DFT results

1. Sr2TiPbO6 [#225]: MACE-MPA-0 (machine-learned potential) volume per atom 14 Å^3/atom
2. Lu2ZrIn [#123]: optB88-vdW volume per atom 25 Å^3/atom
3. Ba2CuO3 [#71], -0.5% [001] uniaxial strain: hybrid DFT (HSE06) volume per atom 17 Å^3/atom
4. Cd4ZnS5 [#160]: optB88-vdW volume per atom 25 Å^3/atom
5. CaRuSn [#129]: hybrid DFT (HSE06) volume per atom 24 Å^3/atom
6. Sr4Mg4Si3Ge [#6]: DFT (LDA) volume per atom 24 Å^3/atom
7. spinel Si3N4, +4.5% [111] uniaxial strain: GFN1-xTB (tight binding) volume per atom 9 Å^3/atom [measured: unstrained Si3N4 (P63/m): volume 10.42 Å³/atom (diffraction)]
8. 8H-SiC [#186], +1.5% [0001] uniaxial strain: DFT-PBEsol volume per atom 10 Å^3/atom [measured: unstrained SiC (8-layer polytype, P63mc): volume 10.34 Å³/atom (diffraction)]